{"compound": "Zr3NbSe8", "space_group": "No. 25", "method": "LDA", "remark": "doubtful: it includes the strain energy of another functional's geometry", "ΔH_f [eV/atom]": -1.10}
{"compound": "CuAlOSe", "space_group": "No. 160", "method": "PBE", "length of lattice vector a [Å]": 3.339, "lattice parameter c [Å]": 19.58, "density [g/cm3]": 4.889, "mean nearest-neighbour distance [Å]": 2.039}
{"compound": "Pb2HfTiO6", "space_group": "No. 225", "system": "+2.4% uniaxial strain along [110], other dimensions held", "method": "PBEsol", "remark": "doubtful", "harmonic mean of the directional hole effective masses [m_e]": 0.447}
{"compound": "α-ZrSi", "method": "PBEsol", "average volume per atom [Å³ per atom]": 17.3, "experiment": "volume 17.41 Å³/atom (diffraction)"}
{"compound": "WMoTe4", "space_group": "P-6m2", "method": "LDA", "VRH shear modulus G [GPa]": 38.58, "Hill Young's modulus E_H [GPa]": 90.38, "C11 [GPa]": 146.8, "C12 [GPa]": 30.79, "C13 [GPa]": 14.22}
{"compound": "TiAlAs", "space_group": "No. 43", "system": "+3.6% biaxial strain in the (001) plane, other dimensions held", "method": "PBE", "near-Fermi-level density of states (DOS, window half-width ≈ 0.2 eV) [states/eV per atom]": 0.390, "energy relative to the unstrained structure [meV/atom]": 35.69, "mean in-plane normal stress in the tension-positive convention [GPa]": 9.500}
{"compound": "SrAl2ZrO6", "space_group": "R32", "system": "on the lattice of SrAl2TiO6", "method": "PBE", "calculated band gap E_g [eV]": 3.39}
{"compound": "ZrNb5", "space_group": "P2/m", "method": "ADP (force field)", "average volume per atom [Å³ per atom]": 18.5}
{"compound": "Ni2AuIn3", "space_group": "No. 66", "method": "SevenNet-l3i5 (machine-learned potential)", "K_0 [GPa]": 100}
{"compound": "HfN", "space_group": "No. 194", "method": "PBEsol", "ΔH_f [eV/atom]": -1.95, "experiment": "HfN (B1, Fm-3m): formation enthalpy -88.2 kcal/mol (298 K)"}
{"compound": "B2 PdAl", "method": "r2SCAN", "C44 [GPa]": 92.33, "melting temperature [K]": 1787, "Hill-averaged Poisson ratio": 0.346, "polycrystalline longitudinal elastic wave velocity v_l [km s⁻¹]": 5.681, "isotropic aggregate V_S [km s⁻¹]": 2.753, "elastic Debye temperature θ_D [K]": 380.2, "experiment": "melting point 1918 K"}
{"compound": "SnCdS2", "space_group": "No. 123", "method": "r2SCAN", "near-Fermi-level density of states (DOS, window half-width ≈ 0.2 eV) [states/eV per atom]": 0.148}
{"compound": "Cd4ZnTe5", "space_group": "Cm", "system": "-1.5% biaxial strain in the (001) plane", "method": "Stillinger-Weber (force field)", "energy relative to the unstrained structure [meV/atom]": 3.417, "mean in-plane normal stress in the tension-positive convention [GPa]": -1.125}
{"compound": "TiNb", "space_group": "No. 65", "system": "+3% biaxial strain in the (010) plane, other dimensions held", "method": "PBE", "mean nearest-neighbour distance [Å]": 2.860, "shortest Ti–neighbor distance in the first coordination shell [Å]": 2.860, "maximum distance from Ti to its first-shell neighbors [Å]": 2.922}
{"compound": "Li2InSb", "space_group": "No. 123", "system": "+2.4% biaxial strain in the (001) plane", "method": "LDA", "remark": "doubtful", "average electron speed at the Fermi level [10⁵ m/s]": 9.104}
{"compound": "HfZrV2Si4", "space_group": "No. 25", "system": "at 10 GPa", "method": "SevenNet-l3i5 (machine-learned potential)", "remark": "doubtful: it relaxed to a cell whose proportions differ from the given one's by over 8%", "average volume per atom [Å³ per atom]": 14.8}
{"compound": "CaSrSn2O6", "space_group": "No. 225", "method": "MACE-MPA-0 (machine-learned potential)", "average volume per atom [Å³ per atom]": 13.7}
{"compound": "Tl-1201 (Ba2CuTlO5)", "method": "PBE+D3", "calculated band gap E_g [eV]": 0.00}
{"compound": "Mg4ZnO5", "space_group": "I4/m", "method": "PBE+D3(BJ)", "VRH shear modulus G [GPa]": 112.6, "Hill Young's modulus E_H [GPa]": 272.5, "C11 [GPa]": 289.8, "C12 [GPa]": 84.04, "C13 [GPa]": 95.36}
{"compound": "AuMnSb", "space_group": "P4/nmm", "method": "vdW-DF2", "total magnetic moment per atom [μ_B/atom]": 1.14}
{"compound": "ZrO2", "space_group": "P42/nmc", "system": "at 5 GPa", "method": "r2SCAN", "remark": "doubtful", "harmonic mean of the directional hole effective masses [m_e]": 1.570}
{"compound": "CSiO4", "space_group": "No. 109", "method": "r2SCAN", "calculated band gap E_g [eV]": 5.77}
{"compound": "ordered InP0.6As0.4", "space_group": "No. 8", "system": "+1.2% uniaxial strain along [010]", "method": "LDA", "calculated band gap E_g [eV]": 0.00, "experiment": "InP0.6As0.4 (alloy, F-43m): band gap 0.93 eV (film, 4 K, photoluminescence)"}
{"compound": "ordered Mg0.5Hg0.5S", "space_group": "No. 160", "method": "LDA", "average volume per atom [Å³ per atom]": 23.3}
{"compound": "ZrTi3Si4", "space_group": "Pm", "system": "-1% biaxial strain in the (001) plane", "method": "PBE", "near-Fermi-level density of states (DOS, window half-width ≈ 0.2 eV) [states/eV per atom]": 0.320, "energy relative to the unstrained structure [meV/atom]": 2.871, "mean in-plane normal stress in the tension-positive convention [GPa]": -2.771}
{"compound": "LiVBr4", "space_group": "No. 109", "method": "r2SCAN", "maximum local spin moment [Bohr magnetons]": 1.925}
{"compound": "ordered InP0.5Sb0.5", "space_group": "No. 156", "system": "+1% biaxial strain in the (11-20) plane", "method": "MACE-MPA-0 (machine-learned potential)", "average volume per atom [Å³ per atom]": 31.5}
{"compound": "ordered ZnS0.6Te0.4", "space_group": "No. 119", "method": "PBE", "remark": "doubtful", "harmonic mean of the directional hole effective masses [m_e]": 0.277}
{"compound": "Ga3Al3NP5", "space_group": "No. 8", "system": "+3% uniaxial strain along [010], other dimensions held", "method": "PBE0@PBE", "calculated band gap E_g [eV]": 1.26}
{"compound": "LiLu4InS8", "space_group": "No. 216", "method": "PBEsol", "electron effective mass m* [m_e]": 0.24}
{"compound": "W3Fe2C", "space_group": "P4132", "method": "PBE", "total magnetic moment per atom [μ_B/atom]": 0.66}
{"compound": "TiSiO4", "space_group": "No. 3", "method": "PBE", "remark": "doubtful: it includes the strain energy of another functional's geometry", "ΔH_f [eV/atom]": -2.83}